Computed values

1. CmAs (0 0 1) (Fm-3m), 11.6 Å slab: DFT (LDA) DOS near E_F (about ±0.2 eV) 2.336 states/eV per atom, electron spin polarization in an energy window around E_F 3.32 %, maximum local spin moment 6.637 μB
2. VLuO4 (0 0 1) (P2/c), 10.1 Å slab: DFT-HSE06 theoretical energy gap 3.8 eV [expt.: bulk VLuO4 (I41/amd): band gap 3.87 eV (luminescence excitation spectra)]
3. NbNi4P2 (P42/mnm), (001) surface, 5.3 Å film: SOGGA DOS near E_F (about ±0.2 eV) 0.895 states/eV per atom
4. Mn8Be6Si6O24SeS (P23): LAK (remark: not the ground state; doubtful: it includes the strain energy of another functional's geometry) alloy formation enthalpy from the P-43n parent compounds Be3Mn4Si3O12S and Be3Mn4Si3O12Se 0.791 meV/atom
5. Zn2Ca3Sr4 (0 1 0) (C2/m), 6.3 Å slab: DFT-PBEsol surface energy per unit area 0.5 J m⁻²
6. BaSr3Cu2As2O2 (Pm): AM05 theoretical energy gap 0.5 eV
7. RhTi2 (0 0 1) (I4/mmm), 14.5 Å slab: HSEsol DOS near E_F (about ±0.2 eV) 0.808 states/eV per atom
8. CuCoRu (10-10) (P-3m1), 4.5 Å slab: DFT-PBEsol mean NN distance 2.390 angstrom, geometric slab thickness excluding atomic radii 3.385 angstrom, shortest interatomic distance d_min 2.298 angstrom
9. Ni2DyP2 (I4/mmm): DFT-r2SCAN DOS near E_F (about ±0.4 eV) 0.824 states/eV per atom, electron spin polarization in an energy window around E_F -58.93 %, maximum local spin moment 4.822 μB
10. GaRhSr2 (11-20) (R3m), 6.4 Å slab: DFT-HSE06 DOS near E_F (about ±0.2 eV) 0.646 states/eV per atom
11. Al2FeMo3C2 (Cm): DFT-r2SCAN (remark: doubtful: a missing or small moment may come from starting with too little spin, or none) volume per atom 13 Å3/atom
12. Ag2RhMg3 (10-10) (P-3m1), 11.8 Å slab: DFT-r2SCAN mean NN distance 2.683 angstrom, geometric slab thickness excluding atomic radii 10.58 angstrom, shortest interatomic distance d_min 2.518 angstrom
13. NiPtCo4Fe4 (0 1 0) (Amm2), 5.4 Å slab: BLYP (remark: doubtful: it includes the strain energy of another functional's geometry) surface energy per unit area 2.0 J m⁻²
14. PtK2H4 (1 0 0) (P4_2/mnm), 8.3 Å slab: DFT-HSE06 theoretical energy gap 4.0 eV
15. ordered Ga0.5Al0.5Sb (C222), neutral v_Al (site 1 of 2), vs. pure elements, 24 atoms/cell: DFT-r2SCAN formation energy E_f 2.7 eV
16. CaPtAs (Pmc21), (110) surface, 7.8 Å film: EV93 EA 2.9 eV